SnSi4C5 in I-4m2, no. 119, B_C defect (site 3 of 3), B doping level: 10% | PBE | calculated E_gap (HOMO-LUMO): 0.000 eV
InGa3TeSe3 in P3m1, no. 156 | PBE+D3(BJ) | heat of formation: -0.44 eV/atom
CdZnO2 in P3m1, no. 156, neutral Vac_O defect (next to 1 Cd and 3 Zn), supercell size: 36 atoms | PBE | avg. 1NN radial relaxation around the defect (+ outward, − inward): 0.037 Å | maximum host-atom displacement Δr_max: 0.445 Å
FeCoSi in P-3m1, no. 164, Ga_Fe defect (site 2 of 2), (0001) biaxial strain ε∥ = -1.2% (ordered-cell indexing), 25% Ga | WC | DOS near EF (about ±0.4 eV): 0.660 states/eV per atom | spin polarization ratio near the Fermi energy: 3.23 % | total spin moment per cell: 7.107 Bohr magnetons | highest spin moment of any atom: 2.730 Bohr magnetons
GeSi5(11-20) surface in P3m1, no. 156, 3.9 Å thick hydrogen-passivated film | HSE06@PBE | calculated minimum direct band gap: 2.840 eV
gallium(III) arsenide, slab cut parallel to the (110) plane, about 8 Å thick, with nitrogen in place of the outermost arsenic | MS2 (remark: doubtful: the gap is so narrow that the bands may be crossed or inverted) | calculated Eg: 0.02 eV
MgTiO3 in C2/m | PBEsol | compression modulus: 159 GPa [lab value: MgTiO3 (R-3): bulk modulus 161 GPa (single crystal, high-pressure single-crystal X-ray diffraction)]
CdHgZnTe3(11-20) surface in P3m1, no. 156, 4.5 Å thin film | PBE+D3(BJ) | electron affinity χ: 3.07 eV
Bi3SbTe6 in Pm, no. 6, ultrathin sheet, 2L | PBE+D3(BJ) | cleavage energy: 0.46 J/m²
Ru2PtNi in P3m1, no. 156 | PBEsol | DOS near EF (about ±0.2 eV): 1.295 states/eV per atom | ⟨vF⟩: 3.149 10⁵ m/s | modulus of rigidity (Hill average): 113.8 GPa | Young's modulus (Voigt–Reuss–Hill average): 302.2 GPa | single-crystal elastic constant C11: 488.9 GPa | single-crystal elastic constant C12: 214.2 GPa
Cd2SSe(10-10) surface in P63mc, no. 186, 3.7 Å thin film | HSE06@PBE | IP: 6.22 eV
PbSiGe2(11-20) surface in R3m, no. 160, 4.2 Å thin film | PBEsol | electron affinity χ: 4.42 eV
GeSb2Se4 in R3m, sheet, 1 layer | HSE03 (remark: doubtful) | IP: 5.76 eV
GaAlNP in P3m1, no. 156 | PBE | a-axis lattice constant: 3.491 Å | c-axis length: 5.858 Å | mass per unit volume: 3.806 g/cm³ | average nearest-neighbor distance: 2.080 Å | smallest interatomic separation: 1.999 Å
Cu2NI in I-4m2, no. 119 | PET-OMAD-S (machine-learned potential) | volume: 19.3 Å³ per atom
Y2AsBr3 in P4/mmm, no. 123, Sn_As defect, sublattice concentration 1/4 | SCAN | DOS near EF (about ±0.4 eV): 0.153 states/eV per atom
aluminum(0 0 1) surface in Fm-3m, no. 225, 10.1 Å thin film | PBE | γ_surf: 0.97 J/m² [lab value: Al (fcc, Fm-3m): mean surface energy 1.085 J/m² (polycrystal)]
InGaSSe in R3m, neutral In vacancy, 28-atom cell | LDA (remark: doubtful: the moment doesn't fit the electron count, so bands are partly filled on this k-mesh) | total spin moment per cell: 0.541 Bohr magnetons | highest spin moment of any atom: 0.086 Bohr magnetons
SnSi3(1 0 0) surface in C2/m, no. 12, 13.2 Å thick hydrogen-passivated film | AM05 | IP: 4.51 eV
Sr2TiSnO6 in I4/m, (100) surface, 5.7 Å film | PBE | γ_surf: 0.79 J/m²
InGa2P2As in P3m1, no. 156 | PBEsol | modulus of rigidity (Hill average): 41.14 GPa | Young's modulus (Voigt–Reuss–Hill average): 103.7 GPa | single-crystal elastic constant C11: 132.6 GPa | single-crystal elastic constant C12: 44.02 GPa
PtNiSi2(0 1 0) surface in Pmc21, no. 26, 17.3 Å thin film | PBEsol | γ_surf: 2.33 J/m²
Cs2PtC2 in P-3m1, no. 164 | HSE06@PBE | calculated Eg: 1.97 eV
TiAg3 in Pm-3m, no. 221 | LDA (VWN) | magnetic moment per atom: 0.47 μB per atom